First-principles data

According to HSE06 on r2SCAN geometries, an H atom (neighbours Ga at 1.69 Å (which has 3 O), Ga at 1.73 Å (4 O); nearest O at 2.50 and 2.56 Å) at an O vacancy holding two H (charge 0; as two H on metals; the missing O was bonded to 3 Ga; nearest metals Ga at 1.6 Å, Ga at 2.0 Å, Ga at 2.1 Å, Ga at 3.5 Å and Ga at 3.5 Å) in amorphous Ga-Zn oxide (Ga:Zn = 5:1) (remark: such values missed their lab check, which had only other elements; a learned potential made the glass) has a nuclear quadrupole coupling constant C_Q of ²H of 0.071 MHz and an asymmetry parameter η of the electric field gradient tensor of 0.28. At the r2SCAN + one-dimensional multiphonon theory with HSE06 coupling level, the point defect Sr_Hf in m-hafnium dioxide (net spin moment: 2 μB for charge +2, 1 μB for charge +1, metastable defect configuration for charge +2) (remark: one charge would lose its carrier to a band; depends on the cell's size; the host also self-traps holes; such values missed their lab check badly, and real capture can be far faster) shows a direct multiphonon hole capture cross-section at room temperature, charge state +1 of 2.8e-21 cm². At the r2SCAN meta-GGA level, an O atom (bonded to 1 In, 1 Ga and 2 Zn; 2.87 Å from the defect) at an O vacancy holding one H (charge +1; as H on metal; the missing O was bonded to 2 Ga and 2 Zn; nearest metals Zn at 1.6 Å, Zn at 2.2 Å, Ga at 2.3 Å, Ga at 2.6 Å and Ga at 3.5 Å) in a-InGaZnO4 obtained at a quenching rate of 3 K ps⁻¹ (remark: not checked against measurements; a learned potential made the glass; without the cell's charged background, about 0.2 eV higher per unit of positive charge; with the core hole its sign may differ) shows an initial-state O 1s core-level binding energy shift relative to the O average in the defect-free film of 0.09 eV and an initial-state O 1s core-level binding energy shift relative to the same atom in the defect-free structure of -0.07 eV. In the lab, Sc5Si3 (P63/mcm) shows a formation enthalpy of -0.9316 eV/atom (solute-solvent drop calorimetry at 1473 K). At the r2SCAN+rVV10//rev-vdW-DF2 level, Sc5Si3 in P63/mcm (remark: counts from a magnetic state of an element, which rev-vdW-DF2 finds nonmagnetic) shows a formation enthalpy of -0.84 eV/atom. According to DFT (PBEsol), wurtzite AlN with 16.7% Y on the cation sublattice ((0001) thin film, in-plane biaxial strain +1%, one Al40Y8N48 quasirandom supercell, homogeneous ferroelectric switching along the path through the planar h-BN-like configuration) (remark: not checked against measurements) has a polarization reversal barrier of 292.7 meV per formula unit and a total energy change on polarization reversal with the dopant configuration frozen of 3.5 meV per formula unit. At the transition-state theory on rev-vdW-DF2//r2SCAN+rVV10 level, MoOCl4 adsorbed on a full inhibitor layer of bis(dimethylamino)dimethylsilane (bound by SiMe2(NMe2)2 + H* → SiC4H12N* + C2H7N; 2.1 per nm²) on amorphous SiO2 with 4.1 OH per 100 Å² of surface (A = 1.45 nm² per cell) (remark: not checked against measurements; one patch of a glass that a learned potential made; the adsorbed precursor is ionized, so this holds only at about one per cell; the slab has a lower form; with estimated vibrations) shows an Arrhenius Ea for molecular desorption at 400 °C of 0.67 eV, a lg(k_des/s⁻¹), molecular desorption, T = 250 °C of 10.1, a lg(k_des/s⁻¹), molecular desorption, T = 400 °C of 11.6 and a lg(k_des/s⁻¹), molecular desorption, T = 550 °C of 12.5. At the r2SCAN meta-GGA level, Si dangling-bond defect backed by Ge, O and Si, one each, near the interface of HfO2/SiO2 on Si0.75Ge0.25(001) strained to Si (interface 1 (upper (001) face of Si0.75Ge0.25 under SiO2), 0.6 Å into Si0.75Ge0.25) (remark: one site in one model; shallow levels aren't counted) shows a lowest-energy charge state over the entire Si0.75Ge0.25 bandgap of 0.00 e. According to r2SCAN meta-GGA, an O atom (bonded to 3 In; 2.62 Å from the defect) at an O vacancy holding one H (charge +1; as H on metal; the missing O was bonded to 2 In and 2 Ga; nearest metals Ga at 1.8 Å, Ga at 2.1 Å, In at 2.5 Å, In at 2.5 Å and Zn at 3.2 Å) in amorphous multicomponent oxide with In, Ga and Zn cations in a mole ratio of 4:2:3 (remark: not checked against measurements; a learned potential made the glass; without the cell's charged background, about 0.2 eV higher per unit of positive charge; with the core hole its sign may differ) has an initial-state O 1s core-level binding energy shift relative to the O average in the defect-free film of 0.00 eV and an initial-state O 1s core-level binding energy shift relative to the same atom in the defect-free structure of 0.08 eV.